Calculated properties

Br2 Cl4 Hf3 [P3m1], biaxial ε_∥ = -0.75%, (0001) plane | HSE06+D3 | cell parameter a: 3.330 Å | lattice parameter c: 20.75 Å | D_calc: 6.974 g/cm3 | mean NN distance: 2.603 Å | minimum first-shell coordination distance d_min of Br: 2.682 Å | maximum distance from Br to its first-shell neighbors: 2.683 Å
Ca2Pd2Ag [C2/c] | r²SCAN | average DOS within approximately ±0.2 eV of the Fermi level: 0.307 states/eV per atom | Hill-averaged shear modulus G_H: 23.43 GPa | Hill-averaged Young's modulus: 62.61 GPa | Poisson's ratio ν_H in the Hill approximation: 0.336 | longitudinal wave speed c_L in a polycrystal: 3.929 km s⁻¹ | v_t (polycrystal): 1.952 km s⁻¹
GaSnO3 [P-31m], on the lattice of AlSnO3 | r²SCAN | hole effective mass m_h* harmonically averaged over directions: 0.820 m_e | Hill-averaged shear modulus G_H: 33.45 GPa | Hill-averaged Young's modulus: 93.20 GPa | second-order elastic constant C11: 262.0 GPa | second-order elastic constant C12: 122.3 GPa
Fe1 Ir2 Zn1 [R-3m], uudd state | r²SCAN | maximum atom-resolved spin moment: 3.142 μB
TlSeS [P21/c], at 3 GPa | HSE12s | calculated VBM–CBM gap: 0.80 eV
In1 Pd2 Sn1 [Pmmm] | TPSS | calculated VBM–CBM gap: 0.00 eV
LiOsCl6 [R-3] | BEEF-vdW | cell volume per atom: 24.5 Å^3/atom
I1 Na1 O6 Pt1 [P312] | GGA-PBEsol | CBM effective mass: 0.94 m_e
B2 Fe1 Ir1 Sc1 [I-4m2] | r²SCAN+rVV10 | average DOS within approximately ±0.2 eV of the Fermi level: 0.398 states/eV per atom | electron spin polarization in an energy window around E_F: -11.50 % | maximum atom-resolved spin moment: 2.303 μB
Ba3 O9 Y4 [R3], biaxial ε_∥ = -2%, (10-10) plane | GGA-PBEsol | lattice parameter c: 24.77 Å | D_calc: 5.813 g/cm3 | mean NN distance: 2.271 Å | minimum first-shell coordination distance d_min of O: 2.170 Å | maximum distance from O to its first-shell neighbors: 2.408 Å | relative change in the (10-10) interplanar spacing: 1.633 % [experiment: unstrained Ba3 O9 Y4 (R3): a = 6.11, c = 25.187 Å (293 K, X-ray and neutron powder diffraction)]
F3 Lu1 [Pm-3m], -1.2% axial strain in the [001] direction | GGA-PBEsol | E_strained − E_unstrained: 2.528 meV per atom | σ (uniaxial, tension positive): -2.924 GPa
Bi1 Cd1 Sc1 [P4/nmm] | GGA-PBEsol | enthalpy of formation: -0.38 eV/atom
Si1 Ta1 W1 [P-62m] | r²SCAN | D_calc: 14.21 g/cm3 | mean NN distance: 2.560 Å | cell parameter a: 6.922 Å | lattice parameter c: 3.318 Å | ⟨d_NN⟩ (W site, 4-fold coordination): 2.523 Å
Sc3CP [Cmcm] | optB88-vdW | calculated VBM–CBM gap: 0.00 eV
FePt6Pd [P4/mmm] | r²SCAN-L (remark: doubtful: it includes the strain energy of another functional's geometry) | enthalpy of formation: -0.11 eV/atom
As1 Ga2 Sb1 [Cm] | MS-PBEl | average DOS within approximately ±0.4 eV of the Fermi level: 0.042 states/eV per atom
Ba4 Hg1 Pb2 [R-3m], in the Sr4HgPb2 lattice | r²SCAN | bulk modulus: 40 GPa
Ga3 La4 Sn1 [Pmm2] | PET-OMat-S (machine-learned potential) | cell volume per atom: 29.3 Å^3/atom
Ru1 Y1 [P6_3/mmc] | r²SCAN+D3(BJ)-ATM | enthalpy of formation: -0.28 eV/atom
Hf1 S2 Sn1 Te2 [P-3m1], biaxial ε_∥ = +2%, (0001) plane | r²SCAN+rVV10 | average DOS within approximately ±0.2 eV of the Fermi level: 0.154 states/eV per atom
LuCoGaO4 [Cm], at 12 GPa | r²SCAN | cell volume per atom: 11.2 Å^3/atom
Ag2 Ga3 Y2 [C2/m] | r²SCAN+rVV10 | enthalpy of formation: -0.50 eV/atom
In2 Ni1 O4 [Imma], in the NiGa2O4 lattice | PBEsol+DMFT | calculated VBM–CBM gap: 1.77 eV
C4O2Te4 [P21/c] | HSE06+D3 | calculated VBM–CBM gap: 2.34 eV
Pd3 Sn1 [Fm-3m] | LDA | average DOS within approximately ±0.2 eV of the Fermi level: 0.411 states/eV per atom | average v_F: 8.463 10⁵ m/s
sigma-phase Ta2Al | PET-OMAD-S (machine-learned potential) | cell volume per atom: 16.7 Å^3/atom
Au2 Ca1 La1 Pb2 [P-3m1] | GGA-PBEsol | cell volume per atom: 25.2 Å^3/atom
Au1 Bi1 Cd2 Sn1 [P3m1] | HSE | calculated VBM–CBM gap: 0.00 eV
Ir2ZnGa [Fm-3m] | HSE | average DOS within approximately ±0.2 eV of the Fermi level: 0.176 states/eV per atom | average v_F: 13.14 10⁵ m/s
NiCo3Ge3Si [R3], -0.8% biaxial strain in the (10-10) plane | HSE | cell volume per atom: 11.5 Å^3/atom
In2Al4P5Sb [P3m1], +1.5% biaxial strain in the (10-10) plane | N12-SX | calculated VBM–CBM gap: 0.86 eV
Al3 As2 In1 P2 [P3m1], -1.5% axial strain in the [11-20] direction | PET-OMAD-S (machine-learned potential) | E_strained − E_unstrained: 1.588 meV per atom | σ (uniaxial, tension positive): -1.471 GPa